HSEsol predicts that YC<sub>6</sub> (space group #166) has a volume per atom of 9.9 Å3/atom. r2SCAN predicts that Cs<sub>2</sub>CaCd<sub>2</sub>Te<sub>4</sub> (space group #12) has a volume per atom of 38.8 Å3/atom. MACE-MPA-0 (machine-learned potential) predicts that NaAgCaSnS<sub>4</sub> (space group #82) has a volume per atom of 27.9 Å3/atom. rVV10 predicts that stannous bromide (SnBr<sub>2</sub>) (space group #12) (at 8 GPa) has a volume per atom of 26.3 Å3/atom. r2SCAN predicts that NaPtAgGe<sub>2</sub> (space group #119) has a volume per atom of 19.4 Å3/atom. rVV10 gives monoclinic ordered SnS0.25Se0.25Te0.5 (space group Pm, No. 6) a volume per atom of 31.1 Å3/atom. PET-OMAD-S (machine-learned potential) gives Sr<sub>6</sub>SSe<sub>3</sub>Te<sub>2</sub> (space group #12) a volume per atom of 31.3 Å3/atom. PBEsol gives Zr<sub>3</sub>Ti<sub>6</sub>CN<sub>2</sub> (space group #12) (under biaxial strain of +2.4% in the (001) plane) a volume per atom of 15.4 Å3/atom. As measured, TaIr3 (Pm-3m) has a volume of 14.67 Å³/atom (diffraction). LDA predicts that TaIr<sub>3</sub> (space group #194) has a volume per atom of 14.5 Å3/atom. PET-OMAD-S (machine-learned potential) gives MgCd<sub>2</sub>Se<sub>2</sub>Te (space group #8) a volume per atom of 29.4 Å3/atom. r²SCAN+D3(BJ) gives InGa<sub>3</sub>AsSb<sub>3</sub> (space group #6) a volume per atom of 28.4 Å3/atom. r2SCAN predicts that IrAgSn<sub>4</sub> (space group #123) has a volume per atom of 23.4 Å3/atom. r²SCAN-L predicts that Pt<sub>4</sub>Al<sub>3</sub>Sn<sub>5</sub> (space group #215) has a volume per atom of 20.6 Å3/atom. HSE06 predicts that Ca<sub>2</sub>Co<sub>3</sub>Au (space group #166) (under biaxial strain of -2% in the (10-10) plane) has a volume per atom of 18.0 Å3/atom. LDA gives CaNb<sub>2</sub>Ir<sub>2</sub> (space group #139) a volume per atom of 19.8 Å3/atom. r2SCAN gives HgZnSeTe (space group #160) a volume per atom of 29.0 Å3/atom. MS-B86bl gives HfZrSbP (space group #160) a volume per atom of 20.7 Å3/atom. Experimentally, unstrained TaN (P-6m2) has a volume of 10.78 Å³/atom (diffraction). optB88-vdW predicts that WC-type tantalum mononitride (under biaxial strain of +1.5% in the (10-10) plane) has a volume per atom of 11.2 Å3/atom. LDA gives KLi<sub>2</sub>Sb (space group #160) a volume per atom of 28.3 Å3/atom. EAM (force field) gives TiCoAl<sub>5</sub> (space group #123) (remark: doubtful: it relaxed to a cell whose proportions differ from the given one's by over 8%) a volume per atom of 17.2 Å3/atom. When LaGaO3 (R-3c) is measured, the volume is 11.91 Å³/atom (diffraction). PBEsol gives rhombohedral perovskite lanthanum gallate a volume per atom of 11.7 Å3/atom. PBEsol gives Sr<sub>2</sub>Ag (space group #58) a volume per atom of 41.5 Å3/atom. LDA gives ordered Hf<sub>0.5</sub>Ti<sub>0.5</sub>O<sub>2</sub> (space group #141) a volume per atom of 11.6 Å3/atom. SCAN+rVV10 predicts that In<sub>2</sub>SeBr<sub>2</sub>Cl<sub>2</sub> (space group #69) has a volume per atom of 31.5 Å3/atom.